DFT results

Task: estimate the PET-OMAD-S+D3(BJ) (machine-learned potential) result for ordered Cd0.6Hg0.4Se [R3m, no. 160].
Answer: heat of formation -0.34 eV/atom

Q: What does SG4 give for Au2Pd2SnSb [R3m, no. 160] (on the lattice of Au2In2SnSb)?
A: The average DOS within approximately ±0.2 eV of the Fermi level is 0.495 states/eV per atom.

Task: estimate the LAK result for Ga2Al2N3P [P3m1].
Answer: volume 13.1 Å³ per atom

Task: estimate the DFT-PBEsol result for vanadium(III) sulfide [R-3c, no. 167] (at 4 GPa) (remark: without LO-TO splitting).
Answer: highest-frequency Γ mode without LO–TO splitting 463 cm⁻¹

Task: estimate the rSCAN result for BaB2C2 [I4/mcm, no. 140] (remark: doubtful: the gap is so narrow that the bands may be crossed or inverted).
Answer: calculated bandgap energy 0.11 eV

Task: estimate the DFT-HSE06 result for Cs2CdS2 [Ibam, no. 72] (-1.6% biaxial strain in the (010) plane).
Answer: calculated smallest direct gap 3.466 eV

Q: What does DFT-PBEsol give for Y2PdAg [P4/mmm, no. 123] (+2% biaxial strain in the (110) plane)?
A: The average DOS within approximately ±0.2 eV of the Fermi level is 0.773 states/eV per atom and the direction-averaged in-plane stress σ_ip (positive for tension) is 2.268 GPa.

Task: estimate the SOGGA result for MoTaCN [P31m, no. 157].
Answer: average DOS within approximately ±0.4 eV of the Fermi level 0.204 states/eV per atom

Q: What does GW (G0W0 from HSE06) give for NaMg4Sb3 [P4/mmm] (at 2 GPa)?
A: The calculated bandgap energy is 0.73 eV.

Task: estimate the PET-OMat-S (machine-learned potential) result for NiMoO3 [R-3, no. 148] (-1% biaxial strain in the (0001) plane) (remark: doubtful: it relaxed to a cell whose proportions differ from the given one's by over 8%).
Answer: E_strain 1.683 meV atom⁻¹ and direction-averaged in-plane stress σ_ip (positive for tension) -2.402 GPa

Q: What does DFT-PBEsol give for Hf4RuAlC2 [P-6m2, no. 187]?
A: The bulk elastic modulus is 165 GPa.

Q: What does DFT-HSE06 give for ordered BaMg2Se2.5S0.5 [C2, no. 5]?
A: The volume is 25.8 Å³ per atom.

Task: estimate the DFT-r2SCAN result for ordered AgIn0.5Al0.5Se2 [I-4, no. 82].
Answer: lattice parameter a 6.078 angstrom, lattice parameter c 11.40 angstrom, ρ 5.313 g/cm^3 and average nearest-neighbor distance ⟨d_NN⟩ 2.491 angstrom

Task: estimate the PET-MAD-S 1.6 (machine-learned potential) result for LiLaO2 [R-3m, no. 166].
Answer: volume 17.7 Å³ per atom

Q: What does MACE-MPA-0 (machine-learned potential) give for CsRb5Cl2Br4 [C2/m]?
A: The heat of formation is -1.94 eV/atom.

Q: What does DFT-PBEsol give for Rh2Ni [Immm, no. 71]?
A: The heat of formation is 0.03 eV/atom.

Task: estimate the DFT (LDA) result for ZnPb2HgS4 [P-42m] (remark: without LO-TO splitting).
Answer: highest-frequency Γ mode without LO–TO splitting 297 cm⁻¹

Task: estimate the r2SCAN+rVV10 result for fluorite-type PtAl2 [Fm-3m].
Answer: volume 17.0 Å³ per atom
In experiments on it, the volume is 17.20 Å³/atom (diffraction).

Q: What does DFT-HSE06 give for Sr2Se3 [I41md, no. 109] (at 1 GPa)?
A: The calculated smallest direct gap is 1.265 eV.

Task: estimate the rMS-RPBEl result for La3Ag [P4/mmm] (on the lattice of La3Cu).
Answer: average DOS within approximately ±0.2 eV of the Fermi level 1.257 states/eV per atom and ⟨v_F⟩ 3.514 10⁵ m/s

Q: What does DFT-PBEsol give for rocksalt magnesium selenide (+1.2% uniaxial strain along [001])?
A: The ε(0) is 17.9.

Q: What does rev-vdW-DF2+U give for cubic spinel MgV2O4 (+1.6% uniaxial strain along [001]) (remark: not the ground state)?
A: The magnetic moment per atom is 0.57 μ_B/atom.

Task: estimate the DFT-r2SCAN result for ScAlPAs [R3m, no. 160] (+1% biaxial strain in the (11-20) plane, other dimensions held).
Answer: calculated smallest direct gap 1.775 eV

Task: estimate the DFT-r2SCAN result for ordered Mg0.5Zn0.5SnSe2 [P-42m, no. 111].
Answer: frequency of the lowest Γ-point optical mode (negative values denote imaginary frequencies) 40.40 cm⁻¹